Computed values

According to TPSS, Ga2Zn2Au (No. 37) (remark: doubtful: the k-mesh, or the interpolation on it, may be too coarse) has a DOS within ~0.2 eV of EF of 0.306 states/eV per atom.
According to SevenNet-l3i5 (machine-learned potential), In3GaAlP5 (Cm) has a lowest ω_opt(Γ) (< 0 if imaginary) of 71.60 1/cm.
At the PBEsol level, beta-stannous telluride (-1.5% biaxial strain parallel to (001)) shows an energy difference ΔE with respect to the unstrained lattice of 6.502 meV/atom and an average in-plane stress (σxx + σyy)/2 (tensile > 0) of -2.319 GPa.
According to PBEsol, Nb2PbBaO6 (No. 225) has a lowest ω_opt(Γ) (< 0 if imaginary) of 27.54 1/cm.
According to revTPSS, magnesium dioxide (No. 141) has a DOS within ~0.2 eV of EF of 1.546 states/eV per atom.
At the r2SCAN level, SnSiGe (Cm) (+0.8% biaxial strain in the (100) plane) shows a calculated E_gap of 0.3 eV.
At the revPBE level, RuMnAs (No. 189) (under an applied pressure of 6 GPa) shows a DOS within ~0.2 eV of EF of 0.511 states/eV per atom, a spin polarization near EF of -25.58 % and a highest spin moment of any atom of 3.407 μ_B.
As measured, TaPt3 (Pmmn) has a = 4.56, b = 5.538, c = 4.874 Å (diffraction, on the paper's own axes). At the r2SCAN level, TaPt3 (Pmmn) (-3% biaxial strain in the (001) plane) shows a lattice parameter a of 4.452 Å, a lattice constant b of 5.404 Å, a cell length c of 5.045 Å, a ρ of 20.96 g cm⁻³, an average nearest-neighbor distance of 2.698 Å and a shortest Pt nearest-neighbour distance of 2.694 Å.
According to GFN1-xTB (tight binding), SnC5Si2 (No. 156) has a DOS within ~0.2 eV of EF of 0.062 states/eV per atom, a polycrystalline shear modulus in the Voigt-Reuss-Hill approximation of 92.28 GPa, a VRH Young's modulus of 241.6 GPa, an elastic stiffness coefficient c11 of 333.1 GPa, an elastic stiffness coefficient c12 of 151.9 GPa and an elastic stiffness coefficient c13 of 115.3 GPa.
At the r2SCAN level, AlIn2P2Sb (No. 119) (+0.75% biaxial strain parallel to (001)) shows a V/N of 27 A^3/atom.
At the PET-OMat-S (machine-learned potential) level, Ti3IrSi4 (Pm) (+0.8% biaxial strain in the (001) plane) shows an energy difference ΔE with respect to the unstrained lattice of 1.281 meV/atom and an average in-plane stress (σxx + σyy)/2 (tensile > 0) of 1.768 GPa.
According to PBEsol, Fe3Pd2 (Fmmm) (on the lattice of Fe3Co2) has a net magnetic moment μ of 1.4 μB/atom.